First-principles data

Task: estimate the DFT-r2SCAN result for Nb2AsP (Pc) (-1% uniaxial strain along [100]).
Answer: lattice constant a 4.760 Å, lattice constant b 4.808 Å, lattice constant c 6.290 Å, density 7.270 g/cm³, mean distance to the nearest neighbour 2.554 Å and shortest distance from As to its first shell of neighbours 2.563 Å

Task: estimate the DFT-PBE result for TaNb3Bi4 (Pmm2) (-2% uniaxial strain along [001]).
Answer: lattice constant a 3.864 Å, lattice constant b 3.879 Å, lattice constant c 12.32 Å, density 11.65 g/cm³, mean distance to the nearest neighbour 2.883 Å and shortest distance from Bi to its first shell of neighbours 2.878 Å

Q: What does DFT-PBEsol give for monoclinic GaO$_{7}$ScSi$_{2}$ (No. 5) (at 15 GPa)?
A: The lattice constant a is 6.223 Å, the lattice constant b is 7.960 Å, the lattice constant c is 4.533 Å, the density is 4.257 g/cm³, the mean distance to the nearest neighbour is 1.679 Å and the shortest distance from Ga to its first shell of neighbours is 1.911 Å.

Task: estimate the DFT (LDA) result for rhombohedral ordered MgSn$_{0.5}$Ge$_{0.5}$O$_{3}$ (No. 146).
Answer: lattice constant a 5.087 Å, lattice constant c 13.69 Å, density 5.455 g/cm³, mean distance to the nearest neighbour 1.941 Å, shortest distance from O to its first shell of neighbours 1.866 Å and longest distance from O to its first shell of neighbours 2.174 Å

Task: estimate the DFT-PBE result for orthorhombic ordered PbZr$_{0.5}$Ti$_{0.5}$O$_{3}$ (No. 25) (biaxially strained by -0.75% in the (100) plane).
Answer: lattice constant a 4.090 Å, lattice constant b 5.733 Å, lattice constant c 5.899 Å, density 7.799 g/cm³, mean distance to the nearest neighbour 2.053 Å and shortest distance from Pb to its first shell of neighbours 2.373 Å

Task: estimate the DFT-r2SCAN result for monoclinic ordered Sn$_{0.5}$Si$_{1.5}$GeC (No. 6) (biaxially strained by +0.8% in the (010) plane).
Answer: lattice constant a 5.140 Å, lattice constant b 3.581 Å, lattice constant c 7.306 Å, density 4.597 g/cm³, mean distance to the nearest neighbour 2.052 Å and shortest distance from Sn to its first shell of neighbours 2.232 Å

Q: What does DFT-r2SCAN give for SnSi3O8 (Cmmm)?
A: The lattice constant a is 6.021 Å, the lattice constant b is 6.212 Å, the lattice constant c is 5.658 Å, the density is 5.194 g/cm³, the mean distance to the nearest neighbour is 1.805 Å and the shortest distance from O to its first shell of neighbours is 1.761 Å.

Q: What does DFT (LDA) give for B20 MnSi (uniaxially strained by +1.6% along [111])?
A: The lattice constant a is 4.449 Å, the density is 6.264 g/cm³, the mean distance to the nearest neighbour is 2.250 Å, the shortest distance from Mn to its first shell of neighbours is 2.243 Å, the longest distance from Mn to its first shell of neighbours is 2.760 Å and the mean transverse strain is -0.325 %.
When unstrained MnSi (B20, P213) is measured, a = 4.561 Å (298 K). When unstrained MnSi (P213) is measured, the density is 5.826 g/cm³ (X-ray).

Task: estimate the DFT-PBEsol result for tetragonal Ge$_{2}$PbSi (No. 115) (uniaxially strained by +0.5% along [110]).
Answer: lattice constant a 4.154 Å, lattice constant c 6.006 Å, density 6.099 g/cm³, mean distance to the nearest neighbour 2.510 Å, shortest distance from Ge to its first shell of neighbours 2.453 Å and longest distance from Ge to its first shell of neighbours 2.683 Å

Q: What does DFT-PBEsol give for K2SnO3 (Pnma) (+3% biaxial strain in the (100) plane)?
A: The lattice constant a is 5.704 Å, the lattice constant b is 10.65 Å, the lattice constant c is 7.184 Å, the density is 3.729 g/cm³, the mean distance to the nearest neighbour is 2.247 Å and the shortest distance from K to its first shell of neighbours is 2.716 Å.
Experiment gives K2SnO3 (Pnma) a = 5.74, b = 10.34, c = 7.14 Å (diffraction, on the paper's own axes). Experiment gives unstrained K2SnO3 (Pnma) a density of 3.83 g/cm³ (X-ray density, X-ray diffraction).

Task: estimate the DFT-PBE result for wurtzite InSb (P63mc) (started as wurtzite).
Answer: lattice constant a 4.681 Å, lattice constant c 7.699 Å, density 5.378 g/cm³, mean distance to the nearest neighbour 2.871 Å and shortest distance from In to another atom 2.871 Å
As measured, InSb (P63mc) has a = 4.571, c = 7.522 Å (nanostructure, X-ray diffraction). As measured, InSb (zincblende, F-43m) has a density of 5774 kg/m³ (300 K).

Q: What does DFT-PBEsol give for Ni2CoAl (P3m1) (at 2.5 GPa)?
A: The lattice constant a is 2.564 Å, the lattice constant c is 7.747 Å, the density is 7.652 g/cm³, the mean distance to the nearest neighbour is 2.415 Å and the mean distance from the Ni site to its 12 nearest neighbours is 2.502 Å.

Q: What does DFT-PBE give for CsCl-type RuV?
A: The lattice constant a is 3.006 Å, the density is 9.296 g/cm³ and the mean distance to the nearest neighbour is 2.603 Å.
Experimentally, it has a = 3.003 Å (polycrystal, X-ray diffraction).

Task: estimate the DFT-PBE result for rhombohedral Co$_{3}$NiSi$_{4}$ (No. 146) (biaxially strained by +1.5% in the (0001) plane).
Answer: lattice constant a 6.371 Å, lattice constant c 7.644 Å, density 6.448 g/cm³, mean distance to the nearest neighbour 2.339 Å, shortest distance from Ni to its first shell of neighbours 2.341 Å and longest distance from Ni to its first shell of neighbours 2.749 Å

Q: What does DFT-PBEsol give for hexagonal Cd$_{2}$Hf (No. 194) (biaxially strained by -1% in the (0001) plane)?
A: The lattice constant a is 5.538 Å, the lattice constant c is 8.989 Å, the density is 11.22 g/cm³, the mean distance to the nearest neighbour is 2.881 Å, the shortest distance from Cd to its first shell of neighbours is 2.680 Å and the longest distance from Cd to its first shell of neighbours is 3.229 Å.

Q: What does DFT-PBEsol give for rhombohedral Co$_{3}$Ni$_{3}$Pt (No. 160) (uniaxially strained by +1% along [0001])?
A: The lattice constant a is 2.536 Å, the lattice constant c is 42.87 Å, the density is 11.44 g/cm³, the mean distance to the nearest neighbour is 2.464 Å, the shortest distance from Ni to its first shell of neighbours is 2.444 Å and the longest distance from Ni to its first shell of neighbours is 2.662 Å.